Relaxed structures from a DFT study of Re on Nb's site in LiNbO3 (R3c)

They can include metastable forms and reference structures, such as a clean host or a free molecule. Learned potentials proposed many of the starting structures, and made any amorphous part.

A periodic cell (Li16Nb15O48Re, charge -4), relaxed in HSE06 with forces of up to 0.11 eV/Å left:
80
Lattice="-5.1376 -8.8986 0 -10.2753 0 0 -5.1376 -2.9662 -9.2559" pbc="T T T"
Nb -17.975 -10.401 -8.649
Nb -12.875 -10.367 -8.601
Nb -15.384 -5.97 -8.633
Nb -10.281 -5.927 -8.535
O -14.532 -10.585 -7.675
O -12.187 -8.839 -7.665
O -9.324 -7.264 -7.662
O -11.919 -6.106 -7.658
O -6.812 -6.144 -7.663
O -9.595 -4.432 -7.662
O -11.803 -2.843 -7.672
O -9.209 -10.703 -7.584
O -17.372 -8.842 -7.635
O -14.392 -7.282 -7.645
O -14.922 -4.49 -7.595
O -6.725 -2.653 -7.627
Li -10.258 -8.985 -6.956
Li -15.434 -8.913 -7.021
Li -12.915 -4.405 -6.965
Li -7.657 -4.422 -6.958
Re -5.144 -2.983 -6.421
Nb -12.872 -7.451 -6.268
Nb -7.641 -7.413 -6.313
Nb -10.307 -2.938 -6.268
O -11.215 -7.614 -5.359
O -8.35 -5.893 -5.365
O -11.25 -4.295 -5.357
O -8.666 -3.144 -5.372
O -16.088 -10.336 -5.347
O -10.811 -10.324 -5.256
O -13.833 -8.776 -5.347
O -8.687 -8.673 -5.331
O -16.311 -7.607 -5.349
O -13.478 -5.95 -5.329
O -6.198 -4.184 -5.239
O -13.773 -3.28 -5.244
Li -7.778 -10.376 -4.667
Li -7.646 -1.549 -4.693
Li -10.274 -5.944 -4.613
Li -5.115 -5.865 -4.65
Nb -10.307 -8.956 -4.052
Nb -7.638 -4.495 -4.046
Nb -12.864 -4.356 -4.014
Nb -15.414 -8.895 -3.916
O -11.935 -9.102 -3.017
O -6.767 -9.072 -3.034
O -14.745 -7.402 -3.026
O -9.639 -7.379 -3.01
O -11.833 -5.776 -3.043
O -6.675 -5.805 -3.025
O -9.349 -4.652 -3.033
O -4.192 -4.697 -2.999
O -12.169 -2.894 -3.005
O -7.127 -2.927 -2.983
O -9.317 -1.318 -3.024
O -4.102 -1.31 -3.016
Li -12.797 -7.383 -2.378
Li -10.26 -3.016 -2.355
Li -5.144 -2.971 -2.415
Li -7.76 -7.395 -2.344
Nb -10.266 -5.928 -1.753
Nb -7.645 -1.484 -1.686
Nb -5.163 -5.904 -1.638
Nb -2.594 -1.502 -1.626
O -8.618 -6.104 -0.75
O -13.484 -8.858 -0.719
O -8.355 -8.862 -0.72
O -6.12 -7.253 -0.723
O -11.254 -7.214 -0.704
O -13.812 -6.14 -0.686
O -10.926 -4.406 -0.734
O -5.79 -4.396 -0.722
O -3.563 -2.813 -0.711
O -8.71 -2.724 -0.655
O -6.047 -1.695 -0.719
O -11.233 -1.643 -0.72
Li -7.729 -4.46 -0.065
Li -15.407 -8.902 -0.047
Li -10.293 -8.851 -0.026
Li -12.8 -4.471 -0.041

A periodic cell (Li16Nb15O48Re, charge -4), relaxed in HSE06 with forces of up to 0.20 eV/Å left:
80
Lattice="-5.1376 -8.8986 0 -10.2753 0 0 -5.1376 -2.9662 -9.2559" pbc="T T T"
Li -15.414 -11.825 -9.233
Nb -17.962 -10.375 -8.659
Nb -12.813 -10.374 -8.599
Nb -15.375 -5.983 -8.619
Nb -10.299 -5.992 -8.593
O -14.496 -10.585 -7.705
O -17.346 -8.846 -7.654
O -14.403 -7.283 -7.67
O -9.292 -7.266 -7.667
O -6.793 -6.146 -7.664
O -9.634 -4.442 -7.656
O -9.338 -10.629 -7.603
O -12.208 -8.868 -7.637
O -11.928 -6.12 -7.626
O -14.844 -4.474 -7.585
O -11.806 -2.858 -7.621
O -6.742 -2.781 -7.624
Li -10.233 -8.981 -6.982
Li -15.423 -8.939 -7.006
Li -12.885 -4.402 -6.939
Li -7.714 -4.45 -6.928
Re -5.131 -2.977 -6.4
Nb -12.837 -7.404 -6.258
Nb -7.654 -7.408 -6.302
Nb -10.323 -2.991 -6.334
O -16.038 -10.346 -5.362
O -16.33 -7.618 -5.353
O -11.213 -7.612 -5.354
O -8.353 -5.903 -5.36
O -8.64 -3.186 -5.375
O -10.892 -10.321 -5.291
O -13.838 -8.721 -5.327
O -8.699 -8.693 -5.334
O -13.503 -5.922 -5.33
O -11.257 -4.288 -5.317
O -13.753 -3.22 -5.306
O -6.163 -4.246 -5.245
Li -18.008 -10.397 -4.694
Li -7.68 -1.546 -4.713
Li -10.269 -5.929 -4.606
Li -5.153 -5.866 -4.649
Nb -10.275 -8.979 -4.019
Nb -15.403 -8.927 -3.955
Nb -7.662 -4.454 -4.038
Nb -12.87 -4.384 -3.998
O -11.87 -5.746 -3.053
O -11.916 -9.091 -3.025
O -6.776 -9.101 -3.045
O -14.79 -7.43 -3.001
O -9.655 -7.375 -3.042
O -6.712 -5.78 -3.045
O -9.35 -4.653 -3.047
O -4.214 -4.643 -3.03
O -12.193 -2.9 -3.003
O -7.117 -2.929 -2.984
O -9.29 -1.329 -3.033
O -4.129 -1.318 -3.028
Li -12.801 -7.394 -2.37
Li -10.259 -3.02 -2.362
Li -5.16 -2.976 -2.357
Li -7.728 -7.394 -2.337
Nb -10.247 -5.944 -1.721
Nb -5.115 -5.908 -1.699
Nb -7.647 -1.468 -1.673
Nb -2.553 -1.488 -1.622
O -11.249 -7.219 -0.756
O -8.356 -8.869 -0.732
O -13.486 -8.834 -0.723
O -6.197 -7.225 -0.675
O -13.821 -6.094 -0.704
O -8.637 -6.122 -0.73
O -10.908 -4.392 -0.738
O -5.807 -4.358 -0.678
O -3.549 -2.789 -0.71
O -8.709 -2.716 -0.653
O -11.21 -1.652 -0.704
O -6.049 -1.672 -0.726
Li -15.381 -8.841 -0.031
Li -12.788 -4.453 -0.01
Li -7.708 -4.466 -0.05

A periodic cell (Li16Nb15O48Re, charge -2), relaxed in HSE06 with forces of up to 0.11 eV/Å left:
80
Lattice="-5.1376 -8.8986 0 -10.2753 0 0 -5.1376 -2.9662 -9.2559" pbc="T T T"
Nb -17.961 -10.39 -8.602
Nb -12.861 -10.356 -8.553
Nb -15.394 -5.969 -8.578
Nb -10.274 -5.926 -8.518
O -12.196 -8.86 -7.651
O -14.395 -7.27 -7.658
O -11.805 -2.808 -7.673
O -14.489 -10.588 -7.649
O -9.24 -10.634 -7.609
O -17.348 -8.838 -7.637
O -9.304 -7.256 -7.649
O -11.915 -6.13 -7.649
O -6.805 -6.143 -7.65
O -9.613 -4.422 -7.642
O -6.695 -2.739 -7.628
O -14.89 -4.483 -7.55
Li -15.425 -8.911 -6.971
Li -10.245 -8.944 -6.928
Li -12.874 -4.409 -6.927
Li -7.674 -4.443 -6.946
Re -5.131 -2.957 -6.376
Nb -7.663 -7.419 -6.269
Nb -12.856 -7.419 -6.215
Nb -10.292 -2.955 -6.224
O -16.072 -10.336 -5.34
O -10.865 -10.313 -5.286
O -13.843 -8.749 -5.338
O -8.692 -8.692 -5.331
O -16.327 -7.613 -5.333
O -11.222 -7.613 -5.341
O -13.495 -5.923 -5.328
O -8.341 -5.894 -5.343
O -11.271 -4.283 -5.346
O -13.783 -3.243 -5.298
O -8.668 -3.161 -5.329
O -6.183 -4.18 -5.182
Li -7.746 -10.386 -4.687
Li -10.263 -5.933 -4.617
Li -5.129 -5.885 -4.625
Li -7.676 -1.524 -4.642
Nb -10.296 -8.975 -3.984
Nb -7.619 -4.491 -4.003
Nb -15.413 -8.891 -3.898
Nb -12.878 -4.377 -3.943
O -11.935 -9.11 -3.005
O -6.773 -9.092 -3.018
O -14.76 -7.388 -3.014
O -9.667 -7.399 -3.024
O -6.69 -5.802 -2.993
O -11.861 -5.743 -3.04
O -9.351 -4.676 -3.012
O -4.202 -4.673 -2.992
O -12.189 -2.906 -3.007
O -7.138 -2.928 -2.95
O -9.308 -1.31 -3.01
O -4.119 -1.322 -3.016
Li -10.242 -3.003 -2.35
Li -12.811 -7.396 -2.339
Li -7.749 -7.413 -2.346
Li -5.159 -2.975 -2.347
Nb -10.252 -5.915 -1.706
Nb -5.157 -5.925 -1.593
Nb -7.662 -1.484 -1.639
Nb -2.576 -1.486 -1.591
O -8.344 -8.864 -0.699
O -13.477 -8.849 -0.707
O -6.112 -7.261 -0.695
O -11.267 -7.213 -0.719
O -8.626 -6.153 -0.721
O -13.792 -6.136 -0.689
O -10.904 -4.412 -0.707
O -5.786 -4.409 -0.704
O -3.568 -2.801 -0.706
O -11.225 -1.672 -0.692
O -6.055 -1.696 -0.699
O -8.718 -2.728 -0.647
Li -15.392 -8.901 -0.052
Li -10.293 -8.86 -0.009
Li -12.816 -4.465 -0.014
Li -7.72 -4.44 -0.033

A periodic cell (Li16Nb15O48Re, charge +2), relaxed in DD-RSH-CAM with forces of up to 0.20 eV/Å left:
80
Lattice="-5.1376 -8.8986 0 -10.2753 0 0 -5.1376 -2.9662 -9.2559" pbc="T T T"
Nb -17.96 -10.392 -8.552
Nb -10.273 -5.929 -8.556
Nb -12.838 -10.361 -8.55
Nb -15.428 -5.935 -8.547
O -9.247 -7.206 -7.667
O -11.892 -6.194 -7.669
O -9.687 -4.408 -7.665
O -9.36 -10.685 -7.636
O -14.433 -10.642 -7.649
O -17.406 -8.883 -7.644
O -12.221 -8.883 -7.634
O -14.401 -7.184 -7.646
O -6.749 -6.151 -7.638
O -14.837 -4.358 -7.636
O -11.857 -2.774 -7.634
O -6.629 -2.769 -7.633
Li -10.243 -8.835 -7.008
Li -12.797 -4.509 -7.006
Li -7.772 -4.456 -7.007
Li -15.409 -8.899 -6.929
Re -5.139 -2.962 -6.327
Nb -12.843 -7.415 -6.222
Nb -7.707 -7.407 -6.223
Nb -10.279 -2.964 -6.224
O -10.881 -10.476 -5.465
O -6.036 -4.184 -5.472
O -13.916 -3.136 -5.456
O -16.012 -10.347 -5.351
O -13.862 -8.693 -5.351
O -8.759 -8.69 -5.355
O -13.426 -5.871 -5.353
O -16.374 -7.656 -5.343
O -11.219 -7.676 -5.328
O -8.295 -5.87 -5.337
O -11.322 -4.246 -5.338
O -8.652 -3.235 -5.345
Li -10.277 -5.928 -4.712
Li -7.677 -10.307 -4.602
Li -15.366 -5.987 -4.603
Li -7.782 -1.491 -4.599
Nb -15.41 -8.896 -3.907
Nb -10.239 -8.817 -3.872
Nb -12.792 -4.516 -3.873
Nb -7.792 -4.458 -3.871
O -11.878 -9.147 -3.068
O -6.7 -5.719 -3.064
O -4.19 -4.689 -3.077
O -12.25 -2.942 -3.063
O -7.099 -2.933 -3.074
O -4.125 -1.285 -3.074
O -6.761 -9.141 -3.041
O -14.805 -7.376 -3.036
O -9.635 -7.361 -2.969
O -11.834 -5.772 -2.971
O -9.361 -4.668 -2.973
O -9.26 -1.289 -3.038
Li -5.136 -2.967 -2.372
Li -12.879 -7.461 -2.335
Li -7.65 -7.431 -2.333
Li -10.292 -2.912 -2.332
Nb -5.138 -5.919 -1.605
Nb -7.698 -1.487 -1.605
Nb -2.581 -1.487 -1.605
Nb -10.277 -5.93 -1.524
O -13.443 -8.855 -0.739
O -8.302 -8.871 -0.708
O -11.277 -7.232 -0.663
O -6.164 -7.213 -0.736
O -13.815 -6.174 -0.696
O -8.659 -6.146 -0.654
O -10.903 -4.42 -0.664
O -5.751 -4.409 -0.731
O -8.721 -2.753 -0.707
O -3.587 -2.776 -0.731
O -11.228 -1.728 -0.729
O -6.085 -1.716 -0.722
Li -15.41 -8.896 -0.154
Li -2.615 -4.45 -0.002
Li -7.688 -4.402 -0.002
Li -5.106 -0.036 -0.005

A periodic cell (Li16Nb15O48Re, charge +1, net moment 1 μB), relaxed in DD-RSH-CAM with forces of up to 0.23 eV/Å left:
80
Lattice="-5.1376 -8.8986 0 -10.2753 0 0 -5.1376 -2.9662 -9.2559" pbc="T T T"
Nb -12.835 -10.352 -8.554
Nb -17.986 -10.374 -8.538
Nb -15.423 -5.932 -8.539
Nb -10.268 -5.93 -8.544
O -14.429 -10.638 -7.654
O -17.38 -8.863 -7.653
O -14.403 -7.209 -7.653
O -9.266 -7.216 -7.657
O -11.9 -6.179 -7.671
O -6.768 -6.167 -7.668
O -9.678 -4.412 -7.652
O -9.348 -10.606 -7.628
O -12.23 -8.87 -7.643
O -14.85 -4.409 -7.608
O -11.857 -2.763 -7.645
O -6.611 -2.75 -7.624
Li -10.263 -8.869 -6.952
Li -12.818 -4.498 -7.011
Li -7.717 -4.46 -6.957
Li -15.413 -8.894 -6.941
Re -5.149 -2.941 -6.31
Nb -12.849 -7.404 -6.224
Nb -7.704 -7.411 -6.223
Nb -10.288 -2.958 -6.224
O -13.932 -3.137 -5.451
O -10.916 -10.395 -5.371
O -16.023 -10.335 -5.356
O -13.447 -5.862 -5.358
O -8.301 -5.879 -5.352
O -6.153 -4.167 -5.384
O -13.86 -8.69 -5.348
O -8.734 -8.693 -5.347
O -16.366 -7.643 -5.339
O -11.231 -7.645 -5.335
O -11.337 -4.242 -5.347
O -8.686 -3.204 -5.325
Li -15.407 -5.919 -4.652
Li -10.242 -5.938 -4.682
Li -7.68 -10.303 -4.598
Li -7.716 -1.494 -4.628
Nb -15.402 -8.89 -3.907
Nb -10.278 -8.888 -3.912
Nb -12.801 -4.512 -3.883
Nb -7.721 -4.438 -3.903
O -6.689 -5.727 -3.051
O -4.193 -4.68 -3.071
O -12.249 -2.941 -3.066
O -4.125 -1.293 -3.056
O -11.898 -9.138 -3.037
O -6.76 -9.137 -3.04
O -14.798 -7.377 -3.028
O -9.667 -7.396 -3.008
O -11.847 -5.769 -2.989
O -9.336 -4.697 -3.021
O -7.112 -2.928 -3.017
O -9.267 -1.285 -3.03
Li -7.68 -7.431 -2.364
Li -5.137 -2.967 -2.363
Li -12.863 -7.454 -2.311
Li -10.271 -2.953 -2.343
Nb -10.26 -5.942 -1.568
Nb -5.137 -5.919 -1.605
Nb -7.702 -1.478 -1.59
Nb -2.575 -1.486 -1.602
O -8.299 -8.874 -0.702
O -13.459 -8.848 -0.72
O -11.276 -7.219 -0.686
O -6.149 -7.218 -0.726
O -13.803 -6.159 -0.708
O -8.64 -6.166 -0.678
O -10.879 -4.427 -0.705
O -5.749 -4.407 -0.729
O -8.723 -2.752 -0.697
O -3.586 -2.774 -0.725
O -11.228 -1.727 -0.725
O -6.09 -1.706 -0.707
Li -15.405 -8.893 -0.111
Li -7.696 -4.405 -0.01
Li -2.578 -4.45 -0.005
Li -5.121 -0.013 -0.009

A periodic cell (Li16Nb15O48Re, net moment 2 μB), relaxed in DD-RSH-CAM with forces of up to 0.18 eV/Å left:
80
Lattice="-5.1376 -8.8986 0 -10.2753 0 0 -5.1376 -2.9662 -9.2559" pbc="T T T"
Nb -17.959 -10.368 -8.558
Nb -12.841 -10.376 -8.548
Nb -15.425 -5.932 -8.546
Nb -10.268 -5.928 -8.537
O -14.452 -10.625 -7.663
O -17.355 -8.855 -7.666
O -12.232 -8.875 -7.654
O -14.409 -7.207 -7.659
O -9.271 -7.226 -7.661
O -11.897 -6.171 -7.663
O -6.77 -6.166 -7.671
O -11.827 -2.768 -7.678
O -9.294 -10.602 -7.619
O -14.858 -4.397 -7.616
O -9.658 -4.422 -7.649
O -6.666 -2.767 -7.625
Li -15.41 -8.903 -6.959
Li -10.259 -8.891 -6.963
Li -12.838 -4.449 -6.966
Li -7.699 -4.461 -6.936
Re -5.134 -2.933 -6.325
Nb -12.848 -7.413 -6.226
Nb -7.706 -7.42 -6.227
Nb -10.28 -2.96 -6.223
O -10.902 -10.399 -5.359
O -16.033 -10.338 -5.357
O -13.86 -8.707 -5.355
O -8.725 -8.714 -5.357
O -8.321 -5.907 -5.356
O -11.32 -4.247 -5.361
O -13.863 -3.215 -5.37
O -11.229 -7.656 -5.344
O -16.366 -7.641 -5.338
O -13.462 -5.902 -5.348
O -6.178 -4.234 -5.281
O -8.687 -3.189 -5.323
Li -17.99 -10.378 -4.664
Li -5.137 -5.896 -4.662
Li -10.252 -5.911 -4.645
Li -7.711 -1.504 -4.643
Nb -15.409 -8.893 -3.911
Nb -10.279 -8.907 -3.922
Nb -12.856 -4.458 -3.917
Nb -7.627 -4.445 -3.948
O -12.244 -2.931 -3.051
O -11.902 -9.141 -3.041
O -6.762 -9.132 -3.037
O -14.796 -7.388 -3.024
O -9.665 -7.412 -3.028
O -6.695 -5.759 -3.008
O -11.848 -5.734 -3.034
O -9.32 -4.718 -3.045
O -4.195 -4.693 -3.025
O -7.114 -2.933 -2.997
O -9.275 -1.29 -3.03
O -4.131 -1.302 -3.047
Li -7.7 -7.428 -2.357
Li -10.25 -2.989 -2.39
Li -5.138 -2.973 -2.352
Li -12.829 -7.418 -2.331
Nb -10.245 -5.902 -1.626
Nb -5.143 -5.929 -1.594
Nb -7.702 -1.479 -1.596
Nb -2.572 -1.486 -1.607
O -13.458 -8.851 -0.722
O -8.311 -8.87 -0.715
O -11.282 -7.198 -0.736
O -6.139 -7.236 -0.707
O -13.801 -6.158 -0.702
O -8.65 -6.168 -0.697
O -10.877 -4.403 -0.72
O -5.754 -4.415 -0.717
O -3.584 -2.773 -0.725
O -8.722 -2.749 -0.692
O -11.232 -1.709 -0.714
O -6.09 -1.707 -0.706
Li -15.403 -8.891 -0.097
Li -10.276 -8.878 -0.029
Li -12.84 -4.453 -0.022
Li -7.701 -4.425 -0.02

A periodic cell (Li16Nb15O48Re, charge -1, net moment 3 μB), relaxed in DD-RSH-CAM with forces of up to 0.19 eV/Å left:
80
Lattice="-5.1376 -8.8986 0 -10.2753 0 0 -5.1376 -2.9662 -9.2559" pbc="T T T"
Nb -17.958 -10.375 -8.558
Nb -12.858 -10.363 -8.555
Nb -15.411 -5.953 -8.556
Nb -10.274 -5.932 -8.529
O -14.479 -10.609 -7.671
O -17.357 -8.858 -7.667
O -12.233 -8.86 -7.67
O -14.408 -7.239 -7.666
O -9.28 -7.229 -7.651
O -11.9 -6.157 -7.658
O -6.766 -6.17 -7.679
O -9.65 -4.422 -7.651
O -11.827 -2.773 -7.674
O -9.297 -10.616 -7.637
O -14.819 -4.447 -7.621
O -6.719 -2.746 -7.627
Li -15.411 -8.907 -6.97
Li -7.69 -4.46 -6.953
Li -10.278 -8.918 -6.931
Li -12.848 -4.431 -6.924
Re -5.136 -2.964 -6.368
Nb -12.851 -7.413 -6.222
Nb -7.701 -7.421 -6.226
Nb -10.272 -2.959 -6.222
O -8.32 -5.901 -5.36
O -11.278 -4.258 -5.359
O -16.037 -10.342 -5.349
O -10.868 -10.313 -5.301
O -13.854 -8.717 -5.347
O -8.694 -8.703 -5.343
O -16.355 -7.637 -5.34
O -11.234 -7.633 -5.347
O -13.473 -5.918 -5.342
O -6.181 -4.246 -5.286
O -13.775 -3.226 -5.294
O -8.671 -3.171 -5.332
Li -5.13 -5.893 -4.658
Li -7.671 -1.499 -4.672
Li -2.595 -1.499 -4.665
Li -10.27 -5.931 -4.626
Nb -10.307 -8.975 -3.954
Nb -12.891 -4.378 -3.953
Nb -7.62 -4.442 -3.957
Nb -15.412 -8.897 -3.911
O -9.685 -7.399 -3.052
O -9.309 -4.697 -3.058
O -11.918 -9.13 -3.014
O -6.759 -9.122 -3.029
O -14.794 -7.39 -3.023
O -6.695 -5.758 -3.008
O -11.843 -5.712 -3.05
O -4.196 -4.692 -3.01
O -12.218 -2.918 -3.01
O -7.103 -2.927 -3
O -9.285 -1.293 -3.021
O -4.124 -1.292 -3.005
Li -12.818 -7.386 -2.361
Li -7.745 -7.421 -2.366
Li -10.251 -3.002 -2.375
Li -5.135 -2.971 -2.351
Nb -10.273 -5.926 -1.686
Nb -5.145 -5.927 -1.595
Nb -7.701 -1.48 -1.598
Nb -2.568 -1.485 -1.594
O -13.468 -8.864 -0.712
O -8.319 -8.868 -0.709
O -11.302 -7.207 -0.741
O -6.141 -7.233 -0.711
O -13.804 -6.158 -0.699
O -8.665 -6.179 -0.729
O -10.871 -4.41 -0.736
O -5.757 -4.415 -0.712
O -8.719 -2.764 -0.704
O -3.578 -2.775 -0.711
O -11.227 -1.694 -0.699
O -6.091 -1.708 -0.703
Li -15.411 -8.894 -0.086
Li -10.279 -8.868 -0.032
Li -12.82 -4.456 -0.034
Li -7.717 -4.454 -0.031

A periodic cell (Li16Nb15O48Re, charge -2, net moment 2 μB), relaxed in DD-RSH-CAM with forces of up to 0.16 eV/Å left:
80
Lattice="-5.1376 -8.8986 0 -10.2753 0 0 -5.1376 -2.9662 -9.2559" pbc="T T T"
Nb -17.959 -10.417 -8.609
Nb -12.859 -10.358 -8.558
Nb -15.383 -5.979 -8.601
Nb -10.279 -5.925 -8.529
O -14.476 -10.602 -7.666
O -12.219 -8.864 -7.663
O -14.391 -7.259 -7.662
O -9.297 -7.227 -7.653
O -6.779 -6.172 -7.654
O -11.902 -6.147 -7.655
O -11.813 -2.79 -7.673
O -9.298 -10.629 -7.638
O -17.395 -8.871 -7.628
O -14.863 -4.467 -7.584
O -9.641 -4.423 -7.649
O -6.725 -2.744 -7.63
Li -15.432 -8.911 -6.989
Li -7.684 -4.471 -6.962
Li -10.255 -8.93 -6.933
Li -12.873 -4.427 -6.942
Re -5.132 -2.97 -6.386
Nb -7.658 -7.416 -6.285
Nb -12.86 -7.416 -6.222
Nb -10.283 -2.96 -6.226
O -11.274 -4.265 -5.355
O -16.043 -10.344 -5.348
O -10.87 -10.308 -5.295
O -13.848 -8.727 -5.341
O -8.711 -8.662 -5.317
O -16.34 -7.639 -5.341
O -11.239 -7.622 -5.348
O -13.48 -5.924 -5.337
O -8.321 -5.894 -5.343
O -13.765 -3.231 -5.299
O -8.678 -3.169 -5.337
O -6.18 -4.201 -5.245
Li -7.743 -10.375 -4.683
Li -5.13 -5.89 -4.654
Li -7.665 -1.518 -4.666
Li -10.263 -5.944 -4.631
Nb -10.28 -8.98 -3.999
Nb -7.63 -4.488 -4
Nb -12.889 -4.374 -3.953
Nb -15.414 -8.891 -3.909
O -11.908 -9.124 -3.012
O -6.759 -9.113 -3.028
O -14.784 -7.39 -3.022
O -9.7 -7.391 -3.014
O -6.685 -5.773 -3.01
O -11.854 -5.712 -3.049
O -9.329 -4.682 -3.028
O -4.197 -4.685 -3.01
O -12.212 -2.918 -3.008
O -7.147 -2.943 -2.966
O -9.296 -1.289 -3.021
O -4.112 -1.298 -3.014
Li -12.806 -7.398 -2.363
Li -7.758 -7.417 -2.368
Li -10.244 -2.999 -2.359
Li -5.155 -2.972 -2.363
Nb -10.25 -5.922 -1.719
Nb -7.656 -1.486 -1.659
Nb -5.151 -5.926 -1.596
Nb -2.578 -1.486 -1.593
O -8.328 -8.868 -0.707
O -13.458 -8.848 -0.708
O -11.297 -7.173 -0.702
O -6.132 -7.24 -0.707
O -8.646 -6.174 -0.724
O -13.811 -6.143 -0.7
O -10.88 -4.404 -0.721
O -5.767 -4.417 -0.71
O -3.573 -2.784 -0.709
O -8.728 -2.707 -0.651
O -11.239 -1.686 -0.703
O -6.067 -1.714 -0.709
Li -15.388 -8.91 -0.078
Li -10.29 -8.855 -0.035
Li -12.804 -4.466 -0.024
Li -7.725 -4.439 -0.043

A periodic cell (Li16Nb15O48Re, charge -3, net moment 1 μB), relaxed in DD-RSH-CAM with forces of up to 0.15 eV/Å left:
80
Lattice="-5.1376 -8.8986 0 -10.2753 0 0 -5.1376 -2.9662 -9.2559" pbc="T T T"
Li -15.413 -11.814 -9.23
Nb -17.971 -10.404 -8.604
Nb -12.784 -10.36 -8.569
Nb -15.378 -5.981 -8.594
Nb -10.325 -5.999 -8.558
O -14.483 -10.626 -7.683
O -14.398 -7.262 -7.652
O -9.671 -4.42 -7.654
O -11.832 -2.78 -7.677
O -9.311 -10.618 -7.632
O -17.396 -8.87 -7.614
O -12.226 -8.863 -7.627
O -9.291 -7.225 -7.625
O -6.777 -6.177 -7.644
O -11.927 -6.135 -7.604
O -14.853 -4.473 -7.575
O -6.737 -2.769 -7.591
Li -15.415 -8.952 -6.993
Li -7.71 -4.469 -6.954
Li -10.25 -8.94 -6.904
Li -12.869 -4.402 -6.924
Re -5.125 -2.975 -6.369
Nb -7.656 -7.406 -6.276
Nb -10.244 -2.982 -6.283
Nb -12.855 -7.405 -6.21
O -16.018 -10.355 -5.37
O -11.274 -4.249 -5.36
O -10.872 -10.306 -5.284
O -13.847 -8.725 -5.334
O -8.718 -8.663 -5.301
O -16.344 -7.638 -5.332
O -11.241 -7.623 -5.326
O -13.492 -5.924 -5.314
O -8.313 -5.893 -5.324
O -13.738 -3.214 -5.309
O -8.654 -3.19 -5.335
O -6.167 -4.215 -5.226
Li -17.991 -10.377 -4.699
Li -7.654 -1.52 -4.677
Li -10.266 -5.929 -4.603
Li -5.126 -5.879 -4.647
Nb -10.267 -8.982 -3.985
Nb -7.632 -4.475 -3.991
Nb -12.867 -4.359 -3.959
Nb -15.411 -8.921 -3.919
O -11.91 -9.12 -3.006
O -6.766 -9.128 -3.037
O -14.777 -7.447 -3.006
O -9.701 -7.393 -2.991
O -6.679 -5.768 -3.005
O -11.846 -5.708 -3.049
O -9.325 -4.685 -3.021
O -4.181 -4.635 -3.031
O -12.19 -2.907 -3.001
O -7.14 -2.94 -2.958
O -9.29 -1.319 -3.024
O -4.123 -1.308 -3.004
Li -12.789 -7.39 -2.362
Li -7.732 -7.409 -2.296
Li -10.24 -3.015 -2.342
Li -5.163 -2.984 -2.294
Nb -10.245 -5.928 -1.701
Nb -5.097 -5.92 -1.668
Nb -7.66 -1.467 -1.646
Nb -2.573 -1.486 -1.58
O -8.346 -8.88 -0.711
O -13.478 -8.845 -0.704
O -11.312 -7.17 -0.698
O -8.668 -6.156 -0.705
O -13.796 -6.137 -0.684
O -10.883 -4.39 -0.714
O -3.558 -2.785 -0.698
O -11.234 -1.673 -0.684
O -6.079 -1.677 -0.704
O -6.223 -7.256 -0.646
O -5.79 -4.335 -0.631
O -8.727 -2.708 -0.647
Li -15.416 -8.871 -0.073
Li -12.802 -4.463 -0.005
Li -7.703 -4.454 -0.024

A periodic cell (Li16Nb15O48Re, charge -4), relaxed in DD-RSH-CAM with forces of up to 0.16 eV/Å left:
80
Lattice="-5.1376 -8.8986 0 -10.2753 0 0 -5.1376 -2.9662 -9.2559" pbc="T T T"
Nb -17.982 -10.409 -8.648
Nb -12.87 -10.367 -8.595
Nb -15.38 -5.964 -8.63
Nb -10.282 -5.925 -8.531
O -14.517 -10.595 -7.674
O -12.212 -8.837 -7.668
O -9.319 -7.242 -7.659
O -6.801 -6.173 -7.661
O -11.903 -6.118 -7.656
O -9.614 -4.435 -7.66
O -11.792 -2.818 -7.67
O -9.203 -10.716 -7.6
O -17.394 -8.85 -7.631
O -14.386 -7.268 -7.647
O -14.944 -4.495 -7.603
O -6.731 -2.643 -7.643
Li -10.266 -8.989 -6.952
Li -15.435 -8.913 -7.034
Li -12.923 -4.39 -6.96
Li -7.647 -4.431 -6.952
Re -5.145 -2.986 -6.427
Nb -12.875 -7.445 -6.261
Nb -7.641 -7.417 -6.311
Nb -10.304 -2.94 -6.262
O -11.233 -7.626 -5.353
O -8.325 -5.898 -5.357
O -8.679 -3.157 -5.369
O -16.064 -10.342 -5.346
O -10.795 -10.321 -5.253
O -13.837 -8.753 -5.344
O -8.697 -8.66 -5.33
O -16.326 -7.628 -5.347
O -13.464 -5.948 -5.339
O -11.253 -4.272 -5.349
O -6.21 -4.168 -5.233
O -13.773 -3.29 -5.23
Li -7.781 -10.377 -4.67
Li -5.113 -5.857 -4.655
Li -7.638 -1.554 -4.7
Li -10.271 -5.943 -4.604
Nb -10.302 -8.963 -4.056
Nb -7.63 -4.494 -4.05
Nb -12.871 -4.348 -4.01
Nb -15.414 -8.892 -3.911
O -11.916 -9.121 -3.012
O -6.754 -9.088 -3.034
O -14.761 -7.406 -3.028
O -9.658 -7.377 -3.01
O -11.832 -5.76 -3.044
O -6.668 -5.783 -3.018
O -9.344 -4.669 -3.034
O -4.181 -4.71 -2.998
O -12.186 -2.903 -2.998
O -7.147 -2.93 -2.979
O -9.31 -1.3 -3.024
O -4.093 -1.293 -3.015
Li -12.787 -7.384 -2.385
Li -7.768 -7.39 -2.354
Li -10.259 -3.025 -2.36
Li -5.144 -2.969 -2.424
Nb -10.266 -5.929 -1.759
Nb -7.646 -1.487 -1.684
Nb -5.159 -5.906 -1.633
Nb -2.597 -1.494 -1.622
O -8.629 -6.125 -0.751
O -13.463 -8.862 -0.721
O -8.339 -8.862 -0.722
O -11.264 -7.195 -0.705
O -6.12 -7.233 -0.728
O -13.817 -6.151 -0.69
O -10.905 -4.405 -0.737
O -5.769 -4.406 -0.718
O -3.569 -2.789 -0.712
O -8.72 -2.709 -0.655
O -11.251 -1.66 -0.721
O -6.061 -1.713 -0.717
Li -15.406 -8.908 -0.052
Li -7.733 -4.469 -0.071
Li -10.299 -8.841 -0.03
Li -12.787 -4.47 -0.044
